{"formula": "Ga4PAsSb2", "sg": "R3m", "case": "neutral As-on-Ga antisite (next to 3 P and 1 Sb), 32-atom cell", "xc": "vdW-DF-cx", "mean density of states in a window of roughly ±0.4 eV centred on EF [states/eV per atom]": 0.071}
{"formula": "tetragonal MgCdZn₆S₈", "sg": "P4̄2m, no. 111", "case": "Hg atom occupying a Zn lattice site (Hg_Zn) (site 1 of 3), 1 in 12", "xc": "DFT-HSE06", "energy of substitution [eV]": 1.47}
{"formula": "hexagonal Zr₃CoAl₃Sn₂", "sg": "P6̄2m, no. 189", "xc": "HSEsol", "net magnetic moment μ [μB per atom]": 0.17}
{"formula": "triclinic BaVSnF₆", "sg": "P1, no. 1", "xc": "DFT-r2SCAN", "computed largest gap near EF [eV]": 1.198, "computed HOMO-LUMO gap [eV]": 1.198}
{"formula": "Mn2Fe2Co", "sg": "Fmmm", "case": "(010) surface, 3.9 Å film", "xc": "PBEsol+DMFT", "computed VBM–CBM gap [eV]": 0.00}
{"formula": "LaNbO4", "sg": "I41/a", "case": "Hf substituting for Nb, 1 in 8", "xc": "DFT-HSE06", "computed largest gap near EF [eV]": 5.241, "computed HOMO-LUMO gap [eV]": 0.000, "total spin moment per cell [μ_B]": 1, "largest atomic spin magnetic moment [μ_B]": 0.133, "measured": "undoped LaNbO4 (monoclinic fergusonite, C2/c): band gap 4.35 eV (powder, UV-vis diffuse reflectance)"}
{"formula": "trigonal BaSr₂Fe₂SnO₉", "sg": "P3̄m1, no. 164", "xc": "DFT (LDA)", "largest atomic spin magnetic moment [μ_B]": 2.827}
{"formula": "Li2InGaS4", "sg": "I-4", "case": "Ge substituting for In, 1 in 4", "xc": "PET-OMat-S+D3(BJ) (machine-learned potential)", "energy of substitution [eV]": 1.16}
{"formula": "Zn₂SiO₄-V", "sg": "Imma, no. 74", "xc": "LAK", "remark": "doubtful: it includes the strain energy of another functional's geometry", "E_f [eV/atom]": -2.27, "measured": "Zn2SiO4 (willemite, R-3): formation enthalpy -1645 kJ/mol (298 K)"}
{"formula": "full-Heusler NbNi₂Ga", "case": "(110) face, 4.2 Å film", "xc": "vdW-DF-cx", "remark": "doubtful", "work function φ [eV]": 4.38}
{"formula": "hexagonal CaSb", "sg": "P6₃/mmc, no. 194", "case": "(101̄0) face, 4.1 Å film", "xc": "PBEsol+D3(BJ)", "remark": "doubtful", "work function φ [eV]": 2.94}
{"formula": "Ba2AgB2O6", "sg": "C2/m", "case": "Si substituting for B, 1 in 6", "xc": "DFT-HSE06", "energy of substitution [eV]": -0.76}
{"formula": "cubic Ba₂EuReO₆", "sg": "Fm3̄m, no. 225", "case": "(110) face, 8.9 Å film", "xc": "DFT-HSE06", "remark": "not the ground state; doubtful", "electron affinity χ [eV]": 3.18}
{"formula": "monoclinic W₂O₃I₄", "sg": "C2/m, no. 12", "xc": "DFT-HSE06", "remark": "doubtful: it includes the strain energy of another functional's geometry", "E_f [eV/atom]": -1.07}
{"formula": "tetragonal Co₅Pt₃Pd₂", "sg": "P4/mmm, no. 123", "case": "Fe atom occupying a Co lattice site (Fe_Co) (next to 4 Co and 8 Pt), 20% Fe", "xc": "DFT-HSE06", "mean density of states in a window of roughly ±0.4 eV centred on EF [states/eV per atom]": 0.423, "spin polarization P close to the Fermi level [%]": -49.90, "total spin moment per cell [μ_B]": 13.51, "largest atomic spin magnetic moment [μ_B]": 3.422}
{"formula": "monoclinic CrPO₅", "sg": "Cc, no. 9", "case": "neutral missing P atom (V_P), 28-atom cell", "xc": "DFT-PBEsol", "total spin moment per cell [μ_B]": 1, "largest atomic spin magnetic moment [μ_B]": 0.217}
{"formula": "rhombohedral CdCl₂", "sg": "R3̄m, no. 166", "case": "2D form, 2 layers", "xc": "DFT (LDA)", "ionization energy [eV]": 8.11}
{"formula": "orthorhombic V₃Mo", "sg": "Cmcm, no. 63", "case": "(110) face, 14.6 Å film", "xc": "rev-vdW-DF2", "remark": "doubtful: it includes the strain energy of another functional's geometry", "specific surface energy [J/m2]": 3.02}
{"formula": "orthorhombic V₂FePt₅", "sg": "Cmmm, no. 65", "xc": "SCAN+rVV10", "remark": "doubtful: it includes the strain energy of another functional's geometry", "E_f [eV/atom]": -0.67}
{"formula": "Mg3Cd3S4Te2", "sg": "P3m1", "xc": "DFT-HSE06", "computed largest gap near EF [eV]": 0.875, "computed HOMO-LUMO gap [eV]": 0.875}
{"formula": "triclinic Mn₂RhSe₄", "sg": "P1, no. 1", "case": "neutral H at an interstitial site (Hᵢ), 35-atom cell, from the pure elements", "xc": "DFT-PBEsol", "energy of formation [eV]": 0.80}
{"formula": "monoclinic Ir₈Ni₃", "sg": "C2/m, no. 12", "case": "(100) face, 8.1 Å film", "xc": "DFT-PBEsol", "mean density of states in a window of roughly ±0.2 eV centred on EF [states/eV per atom]": 1.446}
{"formula": "monoclinic K₂PbSn₂Se₄", "sg": "C2/m, no. 12", "case": "(010) face, 8.3 Å film", "xc": "MS1", "remark": "doubtful: it includes the strain energy of another functional's geometry", "specific surface energy [J/m2]": 0.19}
{"formula": "HfMn4As2", "sg": "P42/mnm", "case": "(100) surface, 6.9 Å film", "xc": "SevenNet-l3i5 (machine-learned potential)", "specific surface energy [J/m2]": 1.47}